Calculated properties

ordered Ga₀.₄Al₀.₆As, slab model of the (100) surface, ~8 Å thick ({110} of the parent cubic lattice), outermost As replaced by P
functional: PBEsol
calculated band gap: 1.20 eV

TiO₂-B(110), 10.7 Å thin film
functional: HSE06
ionization potential: 8.32 eV
measured: TiO2 (P42/mnm): ionisation energy = 8 eV ((110) face)

zuktamrurite (FeP₂), (010) slab, 11.3 Å thin film
functional: PW91
remark: doubtful
ionization potential: 5.30 eV

VTaTe₄Se₄ [P2]
functional: TPSS
remark: doubtful: it includes the strain energy of another functional's geometry
energy of mixing from TaVTe8 and TaVSe8 in the P422 structure: -9.110 meV/atom

rhombohedral Bi₂Se₃ [R-3m], two-dimensional (2D) nanosheet, 1-layer-thick film
functional: r2SCAN+rVV10
ionization potential: 6.21 eV

body-centered cubic Nb(110), 4.6 Å thin film
functional: PBEsol
surface energy: 2.34 J/m2
measured: Nb (Im-3m): mean surface energy = 2.1 J/m² (high temperature, near melting point)

AlPO₄(001) [P2₁], 4.5 Å thin film
functional: PBEsol
surface energy: 0.46 J/m2

Lu4S5O [C2], (100) surface, 19.6 Å film
functional: PBEsol
electron affinity: 3.24 eV

InNa3O2 [Pmmm], neutral Na vacancy (12-fold site), 24-atom cell, from the pure elements
functional: MACE-MPA-0 (machine-learned potential)
formation energy: 1.59 eV

PtSSe [P3m1]
functional: HSE06
calculated widest gap near the Fermi level: 0.520 eV
calculated gap between filled and empty levels: 0.520 eV

ordered SnS₁.₅Te₀.₅ [P3m1], neutral tellurium on the tin site (TeSn) (next to 3 S and 3 Te), cell size N_atoms = 24
functional: rev-vdW-DF2
remark: doubtful
density of states within about 0.4 eV of the Fermi level: 0.262 states/eV per atom

ilmenite-type MgGeO₃(0001), 18.6 Å thin film
functional: LDA
ionization potential: 6.20 eV